Calculated properties

alpha-quartz SiO2 [P3221]
functional: r²SCAN
shear modulus (Hill average): 44.36 GPa
Young's modulus (Hill average): 96.00 GPa
elastic constant C11: 86.16 GPa
elastic constant C12: 7.88 GPa
elastic constant C13: 12.95 GPa
elastic constant C33: 107.4 GPa
measured: shear modulus = 44.3 GPa (295 K, Voigt-Reuss-Hill average of measured elastic constants), Young's modulus = 76 GPa (quartz, single crystal, whisker, tensile along whisker axis), C11 = 85.1 GPa (α-quartz, single crystal), C12 = 7 GPa (α quartz, single crystal), C13 = 12 GPa (α quartz, single crystal), C33 = 105.75 GPa (quartz, trigonal, single crystal, 298 K)

La4PdAg3 [P4/mmm]
functional: PET-OMat-S (machine-learned potential)
shear modulus (Hill average): 12.17 GPa
Young's modulus (Hill average): 33.87 GPa
elastic constant C11: 73.63 GPa
elastic constant C12: 41.16 GPa
elastic constant C13: 41.83 GPa
elastic constant C33: 70.90 GPa

TaPt4 [I4/m]
functional: EAM (force field)
shear modulus (Hill average): 26.68 GPa
Young's modulus (Hill average): 76.85 GPa
elastic constant C11: 253.0 GPa
elastic constant C12: 196.0 GPa
elastic constant C13: 210.4 GPa
elastic constant C33: 212.2 GPa

Zn2SnGeP4 [I-4]
functional: PBEsol
shear modulus (Hill average): 45.09 GPa
Young's modulus (Hill average): 113.5 GPa
elastic constant C11: 118.6 GPa
elastic constant C12: 57.33 GPa
elastic constant C13: 58.21 GPa
elastic constant C33: 120.0 GPa

Ti2Cr2C3 [R-3m]
functional: MACE-MPA-0 (machine-learned potential)
remark: doubtful: the cell is unstable against strain in DFT
shear modulus (Hill average): 76.11 GPa
Young's modulus (Hill average): 203.0 GPa
elastic constant C11: 338.4 GPa
elastic constant C12: 135.1 GPa
elastic constant C13: 135.5 GPa
elastic constant C33: 342.8 GPa

W2S3Se [P2/m]
functional: rev-vdW-DF2
shear modulus (Hill average): 41.29 GPa
Young's modulus (Hill average): 99.73 GPa
Poisson's ratio (Hill average): 0.208

Hf2ZrIr9 [P4/mmm]
functional: PET-OMat-S (machine-learned potential)
shear modulus (Hill average): 155.9 GPa
Young's modulus (Hill average): 391.8 GPa
elastic constant C11: 410.3 GPa
elastic constant C12: 196.0 GPa
elastic constant C13: 196.5 GPa
elastic constant C33: 411.3 GPa

Ba2SrO3 [Immm]
functional: LDA
shear modulus (Hill average): 49.51 GPa
Young's modulus (Hill average): 125.8 GPa
Poisson's ratio (Hill average): 0.271
longitudinal speed of sound in a polycrystal: 5.124 km/s
transverse speed of sound in a polycrystal: 2.874 km/s
elastic Debye temperature: 357.2 K

hR24-WB3
functional: SevenNet-0 (machine-learned potential)
shear modulus (Hill average): 117.1 GPa
Young's modulus (Hill average): 309.3 GPa
elastic constant C11: 493.6 GPa
elastic constant C12: 241.0 GPa
elastic constant C13: 198.0 GPa
elastic constant C33: 365.6 GPa

La2Pt2In [P4/mbm]
functional: PET-MAD-S 1.6 (machine-learned potential)
shear modulus (Hill average): 28.06 GPa
Young's modulus (Hill average): 75.61 GPa
elastic constant C11: 104.7 GPa
elastic constant C12: 78.21 GPa
elastic constant C13: 63.67 GPa
elastic constant C33: 123.5 GPa

LiFeTi2O6 [R3]
functional: HSE06
remark: not the ground state
shear modulus (Hill average): 82.97 GPa
Young's modulus (Hill average): 213.6 GPa
elastic constant C11: 319.6 GPa
elastic constant C12: 136.7 GPa
elastic constant C13: 83.38 GPa
elastic constant C33: 272.5 GPa

CuGeP2 [I-42d]
functional: PET-OMAD-S (machine-learned potential)
shear modulus (Hill average): 19.91 GPa
Young's modulus (Hill average): 55.66 GPa
elastic constant C11: 104.0 GPa
elastic constant C12: 90.00 GPa
elastic constant C13: 79.72 GPa
elastic constant C33: 110.9 GPa

Sc3Ir2Cu [P4/mmm]
functional: PET-OMAD-S (machine-learned potential)
shear modulus (Hill average): 61.77 GPa
Young's modulus (Hill average): 159.8 GPa
elastic constant C11: 198.0 GPa
elastic constant C12: 94.96 GPa
elastic constant C13: 97.65 GPa
elastic constant C33: 182.7 GPa

Sc8AgAu3Hg2Al2 [Cm]
functional: PET-MAD-S 1.6 (machine-learned potential)
shear modulus (Hill average): 33.97 GPa
Young's modulus (Hill average): 90.11 GPa
highest zone-centre vibration of the computed cell: 288.7 cm⁻¹
energy of mixing from Sc4Ag2HgAl and Sc4Au2HgAl in the R-3m structure: -0.800 meV/atom
Poisson's ratio (Hill average): 0.326
longitudinal speed of sound in a polycrystal: 4.104 km/s

In3Al2GaAs3Sb3 [P31m]
functional: PBEsol
shear modulus (Hill average): 26.42 GPa
Young's modulus (Hill average): 68.11 GPa
highest zone-centre vibration of the computed cell: 336.1 cm⁻¹
energy of mixing from InGaAsSb and InAlAsSb in the P3m1 structure: 0.766 meV/atom
Poisson's ratio (Hill average): 0.289
Vickers hardness (empirical estimate): 3.989 GPa

LaBiO2Se [P2_1/m]
functional: SevenNet-0 (machine-learned potential)
shear modulus (Hill average): 23.57 GPa
Young's modulus (Hill average): 63.05 GPa
Poisson's ratio (Hill average): 0.337
longitudinal speed of sound in a polycrystal: 3.660 km/s
transverse speed of sound in a polycrystal: 1.814 km/s
elastic Debye temperature: 218.8 K

Ca3Pd4Bi2 [C2/m]
functional: PET-OMat-S (machine-learned potential)
shear modulus (Hill average): 18.45 GPa
Young's modulus (Hill average): 49.57 GPa
Poisson's ratio (Hill average): 0.343
longitudinal speed of sound in a polycrystal: 3.247 km/s
transverse speed of sound in a polycrystal: 1.586 km/s
elastic Debye temperature: 183.3 K

H4NI [P4/nmm]
functional: vdW-DF2
shear modulus (Hill average): 5.91 GPa
Young's modulus (Hill average): 15.14 GPa
elastic constant C11: 20.03 GPa
elastic constant C12: 14.22 GPa
elastic constant C13: 4.18 GPa
elastic constant C33: 19.79 GPa

Ti3Rh6FeCo2 [C2/m]
functional: PET-OMat-S (machine-learned potential)
remark: not the ground state
shear modulus (Hill average): 89.84 GPa
Young's modulus (Hill average): 222.8 GPa
highest zone-centre vibration of the computed cell: 257.5 cm⁻¹
energy of mixing from TiRh2Co and TiRh2Fe in the P4/mmm structure: 2.423 meV/atom
Poisson's ratio (Hill average): 0.240
longitudinal speed of sound in a polycrystal: 5.227 km/s

TaNb6Mo2 [C2/m]
functional: PET-OMat-S (machine-learned potential)
shear modulus (Hill average): 32.19 GPa
Young's modulus (Hill average): 91.36 GPa
Poisson's ratio (Hill average): 0.419
longitudinal speed of sound in a polycrystal: 4.880 km/s
transverse speed of sound in a polycrystal: 1.820 km/s
elastic Debye temperature: 236.1 K

Mg2GaIn3O8 [R3m]
functional: MACE-MPA-0 (machine-learned potential)
shear modulus (Hill average): 61.11 GPa
Young's modulus (Hill average): 159.0 GPa
elastic constant C11: 225.8 GPa
elastic constant C12: 94.57 GPa
elastic constant C13: 83.49 GPa
elastic constant C33: 223.6 GPa

Fe8Ni [I4/mmm]
functional: EAM (force field)
shear modulus (Hill average): 82.14 GPa
Young's modulus (Hill average): 216.5 GPa
elastic constant C11: 236.3 GPa
elastic constant C12: 174.2 GPa
elastic constant C13: 174.7 GPa
elastic constant C33: 267.5 GPa

Ga2Al2Sb3P [Pm]
functional: SevenNet-0 (machine-learned potential)
shear modulus (Hill average): 18.64 GPa
Young's modulus (Hill average): 49.68 GPa
highest zone-centre vibration of the computed cell: 378.1 cm⁻¹
energy of mixing from GaAlSb2 and GaAlP2 in the R3m structure: 45.21 meV/atom
Poisson's ratio (Hill average): 0.333
Vickers hardness (empirical estimate): 2.814 GPa

Y3RuAu2 [P4/mmm]
functional: PET-OMat-S (machine-learned potential)
shear modulus (Hill average): 36.02 GPa
Young's modulus (Hill average): 95.49 GPa
elastic constant C11: 142.8 GPa
elastic constant C12: 64.66 GPa
elastic constant C13: 67.91 GPa
elastic constant C33: 134.4 GPa

Cr12Pd3Rh [Fm-3]
functional: PET-OMat-S (machine-learned potential)
shear modulus (Hill average): 62.26 GPa
Young's modulus (Hill average): 159.1 GPa
highest zone-centre vibration of the computed cell: 263.2 cm⁻¹
energy of mixing from Cr3Rh and Cr3Pd in the Pm-3n structure: 2.069 meV/atom
Poisson's ratio (Hill average): 0.278
longitudinal speed of sound in a polycrystal: 4.837 km/s

MgCu2SiS2TeSe [Cm]
functional: HSE06
shear modulus (Hill average): 26.25 GPa
Young's modulus (Hill average): 68.16 GPa
energy of mixing from MgCu2SiS2Se2 and MgCu2SiS2Te2 in the Fmm2 structure: 3.053 meV/atom
Poisson's ratio (Hill average): 0.298
longitudinal speed of sound in a polycrystal: 4.605 km/s
transverse speed of sound in a polycrystal: 2.470 km/s

Cd2MgZn5Te8 [Cm]
functional: PET-OMat-S (machine-learned potential)
shear modulus (Hill average): 17.79 GPa
Young's modulus (Hill average): 46.31 GPa
highest zone-centre vibration of the computed cell: 246.1 cm⁻¹
energy of mixing from CdZn3Te4 and CdMg3Te4 in the Pmm2 structure: 3.188 meV/atom
Poisson's ratio (Hill average): 0.302
longitudinal speed of sound in a polycrystal: 3.465 km/s

Ta5Co [C2/m]
functional: MACE-MPA-0 (machine-learned potential)
shear modulus (Hill average): 51.91 GPa
Young's modulus (Hill average): 143.4 GPa
Poisson's ratio (Hill average): 0.382
longitudinal speed of sound in a polycrystal: 4.147 km/s
transverse speed of sound in a polycrystal: 1.814 km/s
elastic Debye temperature: 237.6 K

MnFeNi6 [P4/mmm]
functional: SevenNet-l3i5 (machine-learned potential)
shear modulus (Hill average): 74.77 GPa
Young's modulus (Hill average): 196.9 GPa
elastic constant C11: 236.8 GPa
elastic constant C12: 151.2 GPa
elastic constant C13: 149.3 GPa
elastic constant C33: 242.2 GPa

LaY2In6 [P6/mmm]
functional: PET-OMAD-S (machine-learned potential)
shear modulus (Hill average): 25.07 GPa
Young's modulus (Hill average): 65.51 GPa
elastic constant C11: 90.27 GPa
elastic constant C12: 51.15 GPa
elastic constant C13: 44.72 GPa
elastic constant C33: 60.97 GPa

Ag3AuSn4 [Cmce]
functional: SevenNet-l3i5 (machine-learned potential)
shear modulus (Hill average): 9.74 GPa
Young's modulus (Hill average): 27.80 GPa
highest zone-centre vibration of the computed cell: 154.1 cm⁻¹
energy of mixing from AuSn and AgSn in the P63/mmc structure: -7.633 meV/atom
Poisson's ratio (Hill average): 0.426
longitudinal speed of sound in a polycrystal: 2.959 km/s

Cu3AgCd2Ge2S2Te6 [P1]
functional: MACE-MPA-0 (machine-learned potential)
shear modulus (Hill average): 14.84 GPa
Young's modulus (Hill average): 39.91 GPa
highest zone-centre vibration of the computed cell: 283.7 cm⁻¹
energy of mixing from Cu2CdGeSTe3 and Ag2CdGeSTe3 in the Cm structure: 2.621 meV/atom
Poisson's ratio (Hill average): 0.344
longitudinal speed of sound in a polycrystal: 3.361 km/s